Q: What does PBEsol give for substitutional Cd on the Sn site in TiCoSn [Pnma, No. 62] (sublattice concentration 1/8)?
A: The substitution energy is 1.39 eV.

Q: What does r2SCAN give for YbBr2 [Pbcn, No. 60]?
A: The volume is 32.6 Å³ per atom.
Measurements on YbBr2 (Pnnm) find a volume of 33.46 Å³/atom (diffraction).

Task: estimate the r2SCAN result for the (010) Cs2In2As2O surface [C2/m, No. 12] (8.7 Å thick film).
Answer: ionization potential 3.89 eV

Q: What does LDA give for a neutral Sr vacancy in SrCa2Au [P4/mmm] (32-atom cell, from the pure elements) (remark: doubtful: it includes the strain energy of another functional's geometry)?
A: The formation energy is 0.67 eV.

Q: What does r²SCAN+D3(BJ) give for a neutral Sb vacancy (next to 5 S and 1 Se) in Sb4S3Se3 [P21/m] (40-atom cell)?
A: The mean outward shift of the defect site's first shell of neighbours is 0.087 Å and the largest shift of a host atom is 0.671 Å.

Task: estimate the HSE06 result for HfNb2WC4 [Cm, No. 8].
Answer: calculated band gap 0.00 eV

Q: What does evGW@r²SCAN give for a neutral Ge antisite on the Si site (site 1 of 5) in Sn2Si5Ge7 [P1, No. 1] (28-site supercell)?
A: The calculated widest gap near the Fermi level is 0.887 eV and the calculated gap between filled and empty levels is 0.887 eV.

Task: estimate the r²SCAN+SOC result for the (010) Zr2S3 surface [C2/m, No. 12] (5.4 Å thick film).
Answer: calculated band gap 0.00 eV

Q: What does vdW-DF-cx give for a neutral Ni interstitial in NiNb2S6 [C2/m] (27-atom cell, from the pure elements) (remark: doubtful: it includes the strain energy of another functional's geometry)?
A: The formation energy is -0.02 eV.

Q: What does PBEsol give for AuAg3 [C2/m]?
A: The calculated band gap is 0.00 eV.

Q: What does PBEsol give for the (11-20) Hf6ZrTi2 surface [P6/mmm, No. 191] (9.7 Å thick film)?
A: The work function is 4.28 eV.

Q: What does PBEsol give for Li6SnSi2F18 [P3, No. 143]?
A: The energy of mixing from Li2SnF6 and Li2SiF6 in the P321 structure is 2.920 meV/atom.